Ti3Ta2NbV3Ru3 (space group #35) by r2SCAN → D_calc 9.626 g/cm3, ⟨dNN⟩ 2.690 Å, unit cell dimension a 4.373 Å, lattice constant b 13.12 Å, length of lattice vector c 6.342 Å, mean distance d_avg of the 8 nearest atoms from the V site 2.705 Å
KZn2BO3Cl2 (space group #155), -0.75% biaxial strain in the (0001) plane by PBE0 → calculated electronic band gap 6.2 eV [experimental value: unstrained KZn2BO3Cl2 (R32): optical gap 6.39 eV (UV absorption)]